First-principles data

Formula & Symmetry & Theory & Mean atomic volume [Å³/atom] & experimental value \\
\hline
Mg$_{3}$Pd$_{4}$ & R$\bar{3}$ & DFT (r2SCAN) & 15 & - \\
Li$_{4}$Fe$_{2}$Cr$_{3}$Ti$_{3}$O$_{16}$ & P1 & r2SCAN+U & 10 & - \\
KBaSeBr & P4/mmm & r2SCAN+rVV10 & 35 & - \\
Sr$_{4}$Bi$_{2}$O & I4mm & r2SCAN+rVV10 & 31 & - \\
NaCuCoF$_{5}$ & P$\bar{1}$ & r2SCAN+U & 12 & - \\
Rb$_{2}$PbNiBr$_{6}$ & Fm$\bar{3}$m & r2SCAN+U+rVV10 & 33 & - \\
Rb$_{3}$Sr$_{2}$RhO$_{6}$ & C2/m & DFT (r2SCAN) & 17 & - \\
La5SnTe4 & I4/m & r2SCAN+rVV10 & 34 & - \\
Mg$_{7}$Zr$_{2}$ & P$\bar{3}$1m & DFT (r2SCAN) & 23 & - \\
AgAu$_{5}$Zn$_{2}$ & Immm & DFT (r2SCAN) & 17 & - \\
Zr2SbAs & R3m & DFT (r2SCAN) & 22 & - \\
Ca$_{5}$Al$_{2}$Si$_{3}$O$_{14}$ & C2/c & DFT (r2SCAN) & 10 & - \\
FeTeCl$_{7}$ & P1 & r2SCAN+U+rVV10 & 28 & volume = 29.35 Å³/atom (diffraction) \\
Nb4Cr2Al3C3 & C2/c & DFT (r2SCAN) & 14 & - \\
Sc$_{3}$Cu$_{2}$In$_{3}$ & P$\bar{6}$2m & DFT (r2SCAN) & 20 & - \\
LaMnF$_{5}$ & C2/c & r2SCAN+U & 17 & - \\